We ran HSE06 on VIr2Rh intermetallic [P4/mmm] (-2% isotropic strain within the (110) plane) and found that its density of states within about 0.2 eV of the Fermi energy is 0.329 states/eV per atom, its Fermi velocity averaged over the Fermi surface is 6.903 10⁵ m/s, its elastic strain energy is 26.41 meV per atom and its mean in-plane stress σ_∥ (positive = tensile) is -16.29 GPa.
We ran PBEsol on SrPtAuIn intermetallic [R3m] and found that its bulk resistivity at room temperature is 15.6 μΩ cm.
When Ag2ZnIn2Se4S [Cm] is calculated with PBEsol, the theoretical density is 5.595 g/cm³, the mean nearest-neighbour distance is 2.480 angstrom, the lattice parameter a is 21.51 angstrom, the lattice constant b is 4.144 angstrom, the unit-cell edge length c is 5.945 angstrom and the lattice parameter β (conventional cell) is 105.9 °.
When hexagonal tungsten monocarbide [P-6m2] (+2.4% [0001] uniaxial strain) is calculated with HSE12+SOC, the computed electronic band gap is 0.00 eV. Measurements on unstrained WC (P-6m2) find a band gap of 0 eV (a metal, no gap).
When LaSc3O6 (lanthanum scandium oxide) [R-3] is calculated with r2SCAN, the theoretical density is 4.396 g/cm³, the mean nearest-neighbour distance is 2.100 angstrom, the lattice parameter a is 5.691 angstrom, the unit-cell edge length c is 14.94 angstrom and the avg. NN distance at the La site (6 neighbors) is 2.417 angstrom.
We ran HSE06 on TiCu2Al intermetallic [Fm-3m] (+1.5% [110] uniaxial strain) and found that its atomic volume is 13.6 Å³/atom. Measurements on unstrained TiCu2Al (Fm-3m) find a volume of 13.66 Å³/atom (diffraction).
When aluminium thiophosphate [I222] is calculated with MS-PBEl (remark: doubtful: it includes the strain energy of another functional's geometry), the relative total energy (I-4 phase taken as zero) is -34.55 meV per atom.
When SrCr2Sb2 (strontium chromium antimonide) [P-3m1] is calculated with HSE12s, the total magnetic moment per atom is 1.60 μ_B/atom.
We ran r2SCAN+rVV10 on PbMn2I6 (lead manganese iodide) [C2/m] and found that its largest on-site spin moment is 4.646 Bohr magnetons.
When SnSi6C7 [I-4m2] is calculated with mBJ (remark: doubtful), the directional harmonic mean hole mass ⟨1/m_h*⟩⁻¹ is 0.795 m_0.
When ZrGa2Al intermetallic [P4/mmm] is calculated with HSE06 (remark: without LO-TO splitting), the highest Γ-point phonon frequency is 292 1/cm.
We ran HSE06 on Hf2GaN (hafnium gallium nitride) [R3m] (remark: without LO-TO splitting) and found that its highest Γ-point phonon frequency is 536 1/cm.
We ran PBEsol on MgGa2Te2Se2 [C2] and found that its polycrystalline shear modulus in the Voigt-Reuss-Hill approximation is 17.21 GPa, its aggregate Young's modulus Y (VRH) is 43.96 GPa, its largest normal-mode wavenumber at the simulation cell's Brillouin-zone center is 266.2 1/cm, its alloy formation enthalpy from the I-4 parent compounds MgGa2Te4 and MgGa2Se4 is 9.485 meV per atom, its Poisson's ratio ν_H in the Hill approximation is 0.277 and its longitudinal acoustic velocity (polycrystalline average) is 3.392 km s⁻¹.
We ran LDA on Bi4O4TeS [Cmmm] and found that its atomic volume is 18.3 Å³/atom.
We ran PBEsol on CuAgGaAlO4 [I-4] (remark: doubtful: the cell and its end members may not have kept one structure) and found that its alloy formation enthalpy from the I-4 parent compounds Ag2GaAlO4 and Cu2GaAlO4 is 17.46 meV per atom.
We ran HSE06 on PdNi2InSb [P3m1] and found that its wavenumber of the lowest-lying optical phonon at the Brillouin zone centre (negative if imaginary) is 89.63 1/cm.
When Ba6MgZnO8 (barium magnesium zinc oxide) [R32] is calculated with HSE06 (remark: without LO-TO splitting), the highest Γ-point phonon frequency is 650 1/cm.
We ran LDA on ordered Ba0.125Sr0.875Si2 [Pm] (remark: doubtful: it includes the strain energy of another functional's geometry) and found that its alloy formation enthalpy from the Pnma parent compounds BaSi2 and SrSi2 is 11.41 meV per atom.
When Ba2Ag2SO3 [Fmmm] is calculated with HSEsol (remark: doubtful: the cell and its end members may not have kept one structure), the alloy formation enthalpy from the P4/mmm parent compounds BaAgO2 and BaAgS2 is 140.2 meV per atom.
We ran r2SCAN on AgIn2PSe2 [I-4m2] (+0.5% biaxial strain in the (001) plane) (remark: without LO-TO splitting) and found that its highest Γ-point phonon frequency is 310 1/cm.
When TiAuIn2 intermetallic [P4/mmm] is calculated with r2SCAN, the density of states within about 0.4 eV of the Fermi energy is 0.526 states/eV per atom.
When copper germanium sulphide [P31m] is calculated with r2SCAN, the formation enthalpy is -0.32 eV per atom. Experimentally, Cu2GeS3 (Cc) has a formation enthalpy of -214 kJ/mol (by electromotive force measurements).
We ran PBEsol on CsRb2Au3P2 (cesium rubidium gold phosphide) [R-3m] and found that its atomic volume is 28.7 Å³/atom.
When SrPtZn2 [R3m] is calculated with PBEsol, the ρλ perpendicular to the c-axis is 10.95 10⁻¹⁶ Ω m², the Poisson's ratio ν_H in the Hill approximation is 0.327, the longitudinal acoustic velocity (polycrystalline average) is 3.496 km s⁻¹, the transverse sound velocity v_t of the polycrystalline aggregate is 1.773 km s⁻¹ and the θ_D^el is 211.3 K.